Calculated properties

monoclinic RuMnBr5 (space group C2)
functional: r2SCAN+U+rVV10
volume: 28.0 Å³ per atom

orthorhombic AuNbGe (space group Pnma)
functional: r²SCAN
volume: 17.1 Å³ per atom

LiCaAsO4 (space group I-4)
functional: r²SCAN
volume: 12.2 Å³ per atom

tetragonal RhFeMn4 (space group P4/mmm)
functional: r²SCAN
volume: 13.6 Å³ per atom

tetragonal InCd2AgSe4 (space group P-42c)
functional: r2SCAN+rVV10
volume: 28.0 Å³ per atom

orthorhombic MgO2H2 (space group Cmc21)
functional: r2SCAN+U+rVV10
volume: 7.6 Å³ per atom
measured: MgO2H2 (P-3m1): volume 8.15 Å³/atom (diffraction)

monoclinic AlTeI (space group P21/m)
functional: r2SCAN+rVV10
volume: 36.5 Å³ per atom

orthorhombic Zn3Cs2S4 (space group C222)
functional: GGA-PBE
volume: 26.4 Å³ per atom

tetragonal Cu4KSe3 (space group P4/mmm)
functional: r²SCAN
volume: 19.4 Å³ per atom

NaLi3Cl4 (space group R-3m)
functional: HSEsol
volume: 17.4 Å³ per atom

trigonal TiHgTe2 (space group P-3m1)
functional: r²SCAN
volume: 30.6 Å³ per atom

CeNiSb (space group P63/mmc)
functional: r²SCAN
volume: 23.0 Å³ per atom

hexagonal Co6MgSi6 (space group P6/mmm)
functional: r²SCAN
volume: 11.6 Å³ per atom

rhombohedral TlHgSi5As3 (space group R3m)
functional: r2SCAN+rVV10
volume: 25.0 Å³ per atom

orthorhombic PdScSi (space group Pnma)
functional: r²SCAN
volume: 16.5 Å³ per atom

rhombohedral Sr2Na2NI3 (space group R-3m)
functional: r²SCAN
volume: 29.5 Å³ per atom